Calculated properties

| crystal | space group | case | functional | remark | result | observed |
|---|---|---|---|---|---|---|
| C1 S14 | R-3m | at 4 GPa | HSE06+D3 | - | lattice constant a 10.12 Å; lattice constant c 10.83 Å; density 2.387 g/cm³; mean distance to the nearest neighbour 1.928 Å; shortest distance from S to its first shell of neighbours 1.540 Å; longest distance from S to its first shell of neighbours 2.026 Å | C1 S14 (R-3m) at ambient pressure: a = 10.668, c = 11.551 Å (diffraction) |
| cobalt indium boride (Co3In2B2) | Cmmm | - | DFT-HSE06 | - | net magnetic moment 0.50 μB per atom | - |
| Ti3NbC2N2 | R3m | - | rev-vdW-DF2 | - | density of states within about 0.2 eV of the Fermi level 0.380 states/eV per atom | - |
| Li3 P1 S4 | I-42m | - | DFT-PBEsol | - | volume 19.1 Å³ per atom | - |
| Tl3AsSe3 | R3m | +1.5% uniaxial strain along [1-100] | HSE06@PBE | - | calculated smallest direct gap 1.041 eV | unstrained Tl3AsSe3 (R3m): band gap = 1.3 eV |
| copper tin tungsten selenide (Cu6SnWSe8) | F-43m | - | TPSSh | - | calculated band gap 0.85 eV | - |
| Mg-Au-Zn compound Mg3Au2Zn | Cmmm | -3% uniaxial strain parallel to [010] | TM | doubtful: the k-mesh, or the interpolation on it, may be too coarse | density of states within about 0.2 eV of the Fermi level 0.265 states/eV per atom | - |
| iron indium silicide (Fe6InSi) | R-3m | - | DFT-PBEsol | - | density of states within about 0.2 eV of the Fermi level 0.800 states/eV per atom; spin polarisation near the Fermi level -32.22 %; largest spin moment on one atom 2.413 μB | - |